First-principles data

Ca-Mg-Co-Rh compound Ca4Mg2Co3Rh [C2] by DFT (PBEsol) => mass per unit volume 4.008 g/cm³, average nearest-neighbor distance 2.665 Å, a-axis lattice constant 9.908 Å, b-axis length 5.202 Å, unit cell dimension c 8.760 Å, lattice parameter β (conventional cell) 116.3 deg
Ru-Ir-Ni-Al compound Ru3IrNiAl5 [P4mm], substitutional Au on the Ni site, 1 out of 4 by DFT-LDA => D(E) averaged from about 0.4 eV below to about 0.4 eV above E_F 0.470 states/eV per atom
tetrataenite (FeNi) by DFT (PBEsol) => atomic volume 10.9 A^3/atom; vs observed: volume = 11.49 Å³/atom (diffraction)
Pt-Cu compound Pt3Cu4 [I4/mmm], (100)-oriented surface, 6.8-Å-thick slab by HSE06 hybrid DFT => work function Φ 4.63 eV